Cs4Fe2O5 (space group P321) by r²SCAN+rVV10 → net moment 0.00 μB per atom
CsLiTe (space group P4/nmm) by r2SCAN → density 4.16 g/cm³, energy above competing phases -42 meV/atom, cohesive energy 2.77 eV/atom
CaN2Si (space group I-42d) by AFQMC on cohesion (with the RPA's size correction) → cohesive energy by AFQMC 5.46 eV per atom, share of the cohesive energy that comes from correlation 39 %
TlZr3 (space group Pm-3m) by r2SCAN → shear modulus 52 GPa, Young's modulus 133 GPa
PbS (space group I4mm) by PBE → calculated least direct gap 1.18 eV [experimental value: PbS (rocksalt, Fm-3m): smallest direct gap = 0.41 eV (300 K)]
GeNa3O3 (space group R-3) by r2SCAN → calculated band gap 3.07 eV
MgO6RuV (space group P-42_1m) by r2SCAN → net moment 0.00 μB per atom
AlF6K2Rb (space group Fm-3m) by HSE06 → calculated least direct gap 8.26 eV
F3NaNi (space group Pnma) by r²SCAN+U → volume 11.3 Å³ per atom [experimental value: volume = 11.42 Å³/atom (diffraction)]
CrO3Rb2 (space group Pbcn) by r²SCAN+U (remark: the magnetic order is undecided) → net moment 0.33 μB per atom
PdSbY (space group P6_3mc) by PBE → net moment 0.00 μB per atom
LiSe4TlZn2 (space group I-42m) by r²SCAN+rVV10 → energy of formation -0.77 eV per atom